Computed values

Formula & Symmetry & experiment & Theory & Cell volume per atom [Å³/atom] \\
\hline
hcp Sc & P63/mmc & volume 25.00 Å³/atom (diffraction) & B3LYP & 25.1 \\
beta-Ti3Au & Pm-3n & volume 16.54 Å³/atom (diffraction) & AM05 & 16.0 \\